Crystal, Symmetry, Case, measured, Functional, Remark, Result
Mg2Ni2Si3, C2/m, +1% axial strain in the [100] direction, -, TM, -, density of states within about 0.2 eV of the Fermi energy 0.299 states/eV per atom
In3Al3As4P2, Cm, at 1.5 gigapascals, -, DFT (r2SCAN), -, me* 0.18 m₀
Ti2AuAl, I4/mmm, -, -, DFT-PBEsol, without LO-TO splitting, highest-frequency Γ mode without LO–TO splitting 339 1/cm
HfO3, Cmcm, -, -, HSE06+D3(BJ), -, calculated band gap Eg 5.21 eV
Mg6MnO8, Fm-3m, "+1% uniaxial strain along [001], other dimensions held", -, DFT (LDA), -, largest on-site spin moment 2.660 Bohr magnetons
PuAl3, Pm-3m, -, -, hybrid DFT (HSE06), not the ground state, cell volume per atom 19.2 Å^3/atom
La2AgAuO4, P-1, +1% axial strain in the [010] direction, -, DFT (r2SCAN), -, "strain energy per atom 0.403 meV per atom; σ (uniaxial, tension positive) 0.806 GPa"
Hg2Mg2S3Te, P4mm, lattice fixed to that of Hg2Cd2S3Te, -, DFT (r2SCAN), -, density of states within about 0.2 eV of the Fermi energy 0.162 states/eV per atom
FePtNi2, P4/mmm, -, -, v2-sregTM, -, density of states within about 0.2 eV of the Fermi energy 0.752 states/eV per atom; near-EF spin polarization -57.04 %; largest on-site spin moment 3.082 Bohr magnetons
VIrCoNi, Pmmm, -, -, mBEEF, doubtful, density of states within about 0.2 eV of the Fermi energy 0.477 states/eV per atom; ⟨vF⟩ 4.066 10⁵ m/s; near-EF spin polarization -51.61 %; largest on-site spin moment 1.471 Bohr magnetons
TiGe2 (titanium digermanide), I4/mmm, lattice fixed to that of MoGe2, -, DFT (r2SCAN), -, density of states within about 0.2 eV of the Fermi energy 0.801 states/eV per atom; ⟨vF⟩ 4.755 10⁵ m/s
Ta3TiMn8In4, Pm-3m, -, -, PET-OMat-S (machine-learned potential), without LO-TO splitting, highest-frequency Γ mode without LO–TO splitting 260 1/cm
PdO2F5, P1, +1.2% axial strain in the [001] direction, -, DFT (LDA), -, density of states within about 0.2 eV of the Fermi energy 0.668 states/eV per atom
Ti6CrSb2, Amm2, -, -, DFT (r2SCAN), -, calculated band gap Eg 0.00 eV
Ti4Nb4Ta4CoCu3, P-43m, -, -, MACE-MPA-0 (machine-learned potential), -, GH 43.20 GPa; E_Hill 118.7 GPa; elastic constant C11 185.2 GPa; elastic constant C12 141.7 GPa; elastic constant C44 68.23 GPa; Hill-averaged Poisson ratio 0.373
SrCu2GeSb2, P-3m1, (0001)-plane biaxial strain: +2%, -, DFT (r2SCAN), -, a-axis lattice constant 4.615 angstrom; lattice parameter c 7.503 angstrom; mass per unit volume 6.369 g/cm³; mean NN distance 2.862 angstrom; smallest first-neighbour distance of strontium 3.355 angstrom; distance from strontium to the furthest atom in its first coordination sphere 3.759 angstrom
N (elemental nitrogen), P63/mmc, "(0001) plane strained biaxially by +2%, remaining dimensions unchanged", "N2 (Pa-3): optical gap = 8.5 eV (film, 6 K, VUV absorption)", HSE06+D3, -, calculated minimum direct energy gap 9.411 eV
KMn3O6, C2/m, -, -, DFT (r2SCAN), -, cell volume per atom 13.4 Å^3/atom
Sr2IrPt3In4, P-4m2, at 1.5 gigapascals, -, hybrid DFT (HSE06), -, calculated band gap Eg 0.00 eV
ScNbP2, P4/mmm, -, -, PET-OMAD-S (machine-learned potential), -, ΔEf -1.14 eV/atom
MnCo2Al, Pm-3m, -, "MnCo2Al (alloy, Pm-3m): formation enthalpy = -0.2861 eV/atom (298 K, high-temperature direct synthesis calorimetry)", r²SCAN+rVV10, doubtful: it includes the strain energy of another functional's geometry, ΔEf -0.35 eV/atom
Cs3InF6, Fm-3m, -, -, hybrid DFT (HSE06), -, calculated minimum direct energy gap 7.672 eV
YAgSi, P63/mmc, -, -, hybrid DFT (HSE06), -, calculated band gap Eg 0.00 eV
Sr2SnO4 (distrontium stannate), P21/c, +0.8% axial strain in the [010] direction, "unstrained Sr2SnO4 (Cmce): optical gap = 4.6 eV (roughly, at an unstated temperature, by optical absorption)", mBEEF, -, calculated band gap Eg 3.08 eV